Computed values

formula  symmetry  system  theory  remark  result  experimental value
LiNbO3-type ZnGeO₃  R3c, rhombohedral  Rh substitutional on Ge, 1 out of 8  r2SCAN meta-GGA  -  a-axis lattice constant 5.034 Å; unit-cell parameter c 13.12 Å; average of the 6 shortest interatomic distances from the doping site 1.993 Å; lattice volume change on a per-atom basis 1.258 %  -
Sr₂Pt₂Al₃ (100)  C2/m, monoclinic  14.6-Å-thick slab  HSE06 hybrid DFT  doubtful: it includes the strain energy of another functional's geometry  surface formation energy 1.0 J/m^2  -
LaThPt₄Si₄  Cmmm, orthorhombic  -  DFT (PBEsol)  -  bulk elastic modulus 159 GPa  -
IrB₂  Pmmn, orthorhombic  -  r2SCAN meta-GGA  -  cell volume per atom 10 Å³ per atom  -
Au₃SnBi₃  R3̄, rhombohedral  -  PBEsol+D3(BJ)  -  density of electronic states g(E) within roughly 0.4 eV on either side of the Fermi level 0.455 states/eV per atom  -
A15 Ta₃Sn  -  Cd substitutional on Sn, 1 out of 8  r²SCAN+SOC  -  ΔE_sub 1.6 eV  -
Ba₂Pt₃ZnSi₄  C222, orthorhombic  La substitutional on Ba, 1 out of 6  vdW-DF-C09  doubtful: it includes the strain energy of another functional's geometry  ΔE_sub -1.1 eV  -
IrO2  Pa-3  Co substituting for Ir, 1 in 16  HSE06 hybrid DFT  doubtful: it includes the strain energy of another functional's geometry  ΔE_sub -0.7 eV  -
PtNi₅GeSi₅  Pm, monoclinic  neutral Ni vacancy (site 1 of 5), simulation box of 24 atoms  DFT (PBEsol)  -  density of electronic states g(E) within roughly 0.4 eV on either side of the Fermi level 0.296 states/eV per atom  -
Ca₃SiO₄Br₂ (110)  P1̄, triclinic  8.8-Å-thick slab  PBEsol+D3  doubtful: it includes the strain energy of another functional's geometry  surface formation energy 0.9 J/m^2  -
Sc₂AsTe  R3̄m, rhombohedral  -  DFT (PBEsol)  -  density of electronic states g(E) within roughly 0.2 eV on either side of the Fermi level 0.449 states/eV per atom; avg. Fermi velocity vF 4.857 10⁵ m/s  -
Al₂PAs  P3m1, trigonal  neutral P vacancy (site 2 of 4), simulation box of 64 atoms  HSE06 hybrid DFT  doubtful  theoretical width of the largest electronic gap close to EF 0.636 eV; total spin moment per cell 0.500 Bohr magnetons; largest local magnetic moment (spin contribution) 0.040 Bohr magnetons  -
Nb4Pd5  I4/mmm  -  r2SCAN meta-GGA  -  a-axis lattice constant 8.819 Å; unit-cell parameter c 3.728 Å  -
chalcopyrite AgAlS₂  -  Na substitutional on Ag, 1 out of 10  DFT (PBEsol)  -  theoretical width of the largest electronic gap close to EF 1.905 eV; theoretical electronic gap between occupied and empty levels 1.905 eV  undoped AgAlS2 (I-42d): band gap 3.13 eV (single crystal, room-temperature gap)
Mn₂CoGa  F4̄3m, cubic  -  DFT (PBEsol)  doubtful  density of electronic states g(E) within roughly 0.4 eV on either side of the Fermi level 0.525 states/eV per atom; DOS spin polarization near EF 55.86 %; largest local magnetic moment (spin contribution) 2.585 Bohr magnetons  -
Pb₂AsI  R3m, rhombohedral  neutral As on the Pb site (3-fold site), 28 atoms per supercell, pure elements as reference  r2SCAN meta-GGA  -  formation enthalpy 1.5 eV  -
Ni₂B  I4/mcm, tetragonal  -  DFT-LDA  -  density of electronic states g(E) within roughly 0.4 eV on either side of the Fermi level 0.658 states/eV per atom  -
LiFeAs₂O₇  C2, monoclinic  -  PBEsol+DMFT  -  long-time d-shell moment in the paramagnet (maximum over sites) 4.692 Bohr magnetons; largest instantaneous d-electron local moment 4.720 Bohr magnetons  -
Ni₄AuIn  F4̄3m, cubic  neutral In vacancy, simulation box of 24 atoms  AM05  not the ground state; doubtful  density of electronic states g(E) within roughly 0.4 eV on either side of the Fermi level 1.239 states/eV per atom  -
Au₃Ag  P6₃/mmc, hexagonal  -  DFT (PBEsol)  -  density of electronic states g(E) within roughly 0.2 eV on either side of the Fermi level 0.325 states/eV per atom  -
Cd2Hg2SeTe3  Amm2  neutral Se-on-Hg antisite, 32-atom cell  PBEsol+D3  -  theoretical width of the largest electronic gap close to EF 0.224 eV; theoretical electronic gap between occupied and empty levels 0.224 eV  -
Mg₂GaAl₂  P2/m, monoclinic  -  DFT (PBEsol)  -  density of electronic states g(E) within roughly 0.2 eV on either side of the Fermi level 0.393 states/eV per atom  -
YRu₂Ga₂B  P4/mmm, tetragonal  Pt substitutional on Ru, 1 out of 8  HSE06 hybrid DFT  -  ΔE_sub -0.1 eV  -
GaAl₃N₂SbAs  Cm, monoclinic  -  HSE06 hybrid DFT  -  density of electronic states g(E) within roughly 0.4 eV on either side of the Fermi level 0.206 states/eV per atom  -
IrSF  P3m1, trigonal  2D sheet, 4-layer slab  DFT-LDA  doubtful: the smearing may have much effect on the result  ionization potential (IP) 4.1 eV  -
TlCO₂H (001)  Pnna, orthorhombic  5.8-Å-thick slab  r2SCAN meta-GGA  -  ionization potential (IP) 6.6 eV  -
LaYAgZn  P4mm, tetragonal  -  WC  -  density of electronic states g(E) within roughly 0.2 eV on either side of the Fermi level 0.989 states/eV per atom; avg. Fermi velocity vF 2.699 10⁵ m/s  -
NaRhS₂ (101̄0)  P3̄m1, trigonal  9.3-Å-thick slab  r2SCAN meta-GGA  -  ionization potential (IP) 4.9 eV  -
ScIn2N3  Immm  neutral Sc-on-In antisite, 30-atom cell  PBE0-1/3  -  theoretical width of the largest electronic gap close to EF 3.425 eV; theoretical electronic gap between occupied and empty levels 3.425 eV  -
SrAl₆HfO₁₂  C2, monoclinic  neutral Al vacancy (site 4 of 4), simulation box of 40 atoms  HSE06 hybrid DFT  -  theoretical width of the largest electronic gap close to EF 2.647 eV; theoretical electronic gap between occupied and empty levels 1.464 eV; total spin moment per cell 3 Bohr magnetons; largest local magnetic moment (spin contribution) 0.453 Bohr magnetons  -
CoPdSn₂ (101̄0)  P3̄m1, trigonal  10.2-Å-thick slab  r2SCAN meta-GGA  doubtful: it includes the strain energy of another functional's geometry  surface formation energy 1.2 J/m^2  -
Pd3CuZn  Cmcm  (010) surface, 8.3 Å film  HSE06 hybrid DFT  -  theoretical band gap 0.0 eV  -